DFT results

* CdSb-type zinc monoantimonide: r2SCAN+rVV10 volume 24.0 Å³/atom [observed: volume = 24.41 Å³/atom (diffraction)]
* K2PdCl6 [Fm-3m]: r²SCAN (remark: doubtful) hole mass (harmonic mean over directions) 1.619 m_e
* Tl3Na [Pm-3m, #221]: GGA-PBEsol bulk modulus 30 GPa
* MgNiO2 [P3m1]: GGA-PBE density 5.042 g/cm³, mean distance to the nearest neighbour 2.111 Å, lattice constant a 3.008 Å, lattice constant c 14.50 Å, mean distance from the Mg site to its 6 nearest neighbours 2.112 Å
* Pt2LaB [P6222, #180], +4.5% equibiaxial strain in (0001): GGA-PBE volume 18.3 Å³/atom [observed: unstrained Pt2LaB (P6222): volume = 17.38 Å³/atom (diffraction)]
* lead hafnate [Amm2, #38]: WC formation energy -2.70 eV/atom
* NiFe3N [Pm-3m, #221], using the Fe3PdN cell parameters: GGA-PBEsol density of states within about 0.2 eV of the Fermi level 1.006 states/eV per atom, spin polarisation near the Fermi level -64.17 %, shear modulus (Hill average) 77.79 GPa, Young's modulus (Hill average) 200.9 GPa, elastic constant C11 302.8 GPa, elastic constant C12 89.31 GPa
* hafnium diselenide, sheet, strained +2% along both in-plane axes: MACE-MPA-0 (machine-learned potential) energy relative to the unstrained cell 7.578 meV/atom, mean in-plane stress, positive in tension 1.401 N/m
* Zr2HfO6 [P-3m1, #164]: r²SCAN (remark: doubtful: it includes the strain energy of another functional's geometry) formation energy -3.78 eV/atom
* α-NaS [P-62m], +3% uniaxial strain along [11-20]: GGA-PBEsol electron effective mass 0.35 m_e
* CoCsAs3O9 [P1, #1]: PBE+U formation energy -1.71 eV/atom
* CoCu3 [P4/mmm, #123]: PET-OMat-S (machine-learned potential) formation energy 0.17 eV/atom